4Hc-Se₂Ta was studied in HSE06+D3(BJ), where its DOS near E_F (about ±0.4 eV) equals 0.509 states/eV per atom. cubic Cu₇Nb (Fm3̄m, cubic) (on the lattice of CrCu7) was studied in r2SCAN meta-GGA, where its DOS near E_F (about ±0.2 eV) equals 0.926 states/eV per atom. Mg2Zn3S3Te2 (R3m) was studied in GGA-PBEsol, where its conduction-band effective mass equals 0.18 m_0. Within SevenNet-l3i5 (machine-learned potential), Co5Al3 (Cmmm) is found to have a formation energy of -0.42 eV atom⁻¹. Within GAM, rhombohedral AgAu₂Ba₄Bi (R3m, rhombohedral) (R3m order with 25% unlike pairs) (remark: doubtful: it includes the strain energy of another functional's geometry) is found to have a formation energy of -0.42 eV atom⁻¹. Within GGA-PBEsol, monoclinic Mg₂S₅Se₂Zn₅ (Cm, monoclinic) is found to have a formation energy of -0.93 eV atom⁻¹. Within GGA-PBEsol, cubic As₄GeS₈ (F4̄3m, cubic) is found to have a compression modulus of 45 GPa. rhombohedral Ar (R3̄m, rhombohedral) was studied in rVV10, where its calculated smallest direct gap equals 8.316 eV. Measurements on Ar (Fm-3m) find a band gap of 14.15 eV.